How well do first-principles methods describe C9H12O3 (P-1)?

### Volume
| source | value | notes |
|---|---|---|
| r2SCAN+rVV10 | 8.27 Å³/atom | calculated |
| expt. | 8.92 Å³/atom | 173 K, diffraction |